{"formula": "LuInF4", "sg": "C2/c", "xc": "DFT (PBEsol)", "bulk modulus [GPa]": 17}
{"formula": "InCuAgY", "sg": "F4̄3m, #216", "xc": "DFT (LDA)", "formation energy [eV per atom]": -0.38}
{"formula": "2H-NiBaO₃", "sg": "P6₃/mmc, #194", "xc": "DFT (PBEsol)", "lowest optical phonon at the zone centre (negative if imaginary) [cm⁻¹]": 30.84}
{"formula": "Zr2FeIn", "sg": "P4/mmm", "xc": "DFT (PBEsol)", "volume [Å³ per atom]": 18.6}
{"formula": "Au₂Ca₄SbP", "sg": "P2/m, #10", "xc": "DFT (PBEsol)", "volume [Å³ per atom]": 23.5}
{"formula": "SnHfS₄", "sg": "I4̄, #82", "xc": "DFT (r2SCAN)", "calculated band gap [eV]": 1.92}
{"formula": "Pd₃CdMgSi", "sg": "R3m, #160", "case": "uniaxial [11̄00] strain of -0.8%", "xc": "r2SCAN+rVV10", "density of states within about 0.2 eV of the Fermi level [states/eV per atom]": 0.196}
{"formula": "PtPbSeTe", "sg": "Amm2", "xc": "optB88-vdW", "density of states within about 0.4 eV of the Fermi level [states/eV per atom]": 0.557}
{"formula": "SnMn₂CdO₆", "sg": "R3, #146", "xc": "DFT (LDA)", "remark": "doubtful: it includes the strain energy of another functional's geometry", "formation energy [eV per atom]": -1.72}
{"formula": "SnTiBa₂S₆", "sg": "Fm3̄m, #225", "xc": "DFT (r2SCAN)", "density [g/cm³]": 4.406, "mean distance to the nearest neighbour [Å]": 2.638, "lattice constant a [Å]": 9.849, "mean distance from the S site to its 2 nearest neighbours [Å]": 2.462}
{"formula": "Na₂CsSbO₄", "sg": "I4̄2m, #121", "xc": "TASK", "mean electron effective mass [electron masses]": 0.67}
{"formula": "AuSr₄", "sg": "P2/m, #10", "xc": "hybrid DFT (HSE06)", "density of states within about 0.4 eV of the Fermi level [states/eV per atom]": 0.850}
{"formula": "TaLaBa₂O₆", "sg": "C2/m, #12", "case": "under biaxial strain of -3% in the (001) plane, other dimensions fixed", "xc": "DFT (r2SCAN)", "static dielectric constant": 27.5, "experiment": "unstrained Ba(La0.5Ta0.5)O3 (alloy): static permittivity 37 (ceramic, microwave)"}
{"formula": "Co₄W₂NbZrTa₄", "sg": "Amm2, #38", "case": "-0.75% biaxial strain parallel to (001)", "xc": "DFT (LDA)", "density of states within about 0.4 eV of the Fermi level [states/eV per atom]": 0.961}
{"formula": "GaBiO₃", "sg": "Cm, #8", "xc": "hybrid DFT (HSE06)", "calculated band gap [eV]": 3.45}
{"formula": "Sc₃Sb₂Se", "sg": "Immm, #71", "case": "uniaxial [100] strain of -1.2%", "xc": "DFT (r2SCAN)", "longest distance from Se to its first shell of neighbours [Å]": 2.888, "mean transverse strain [%]": 0.335}
{"formula": "GaSr₂Si", "sg": "Amm2, #38", "xc": "DFT (PBEsol)", "formation energy [eV per atom]": -0.48}
{"formula": "Ge₂STe", "sg": "Cm, #8", "case": "-0.5% biaxial strain parallel to (001)", "xc": "DFT (PBEsol)", "calculated smallest direct gap [eV]": 0.421}
{"formula": "Sb₂Te₂Se", "sg": "P2₁/m, #11", "xc": "MS1", "volume [Å³ per atom]": 31.3, "experiment": "Sb2Te2Se (R-3m): volume 30.32 Å³/atom (302 K, diffraction)"}
{"formula": "Bi2Te3-type In2Te3", "sg": "R-3m", "case": "+2.4% uniaxial strain along [0001], other dimensions held", "xc": "HSEsol", "calculated band gap [eV]": 0.00, "experiment": "unstrained In2Te3 (α, F-43m): band gap 1.2 eV (0 K)"}
{"formula": "AuYBaTe₃", "sg": "P2₁/m, #11", "xc": "hybrid DFT (HSE06)", "calculated smallest direct gap [eV]": 1.008}
{"formula": "Al₄P₃N", "sg": "R3m, #160", "xc": "DFT (PBEsol)", "remark": "without LO-TO splitting", "highest zone-center phonon frequency [cm⁻¹]": 678}
{"formula": "Zn₂SbBr", "sg": "I4̄2d, #122", "xc": "optPBE-vdW", "remark": "doubtful", "hole mass (harmonic mean over directions) [m_e]": 3.194}
{"formula": "Zr₄Si₂CN", "sg": "P3̄m1, #164", "case": "with the lattice vectors of Ti₄Si₂CN", "xc": "PET-OMat-S (machine-learned potential)", "lowest optical phonon at the zone centre (negative if imaginary) [cm⁻¹]": 115.4}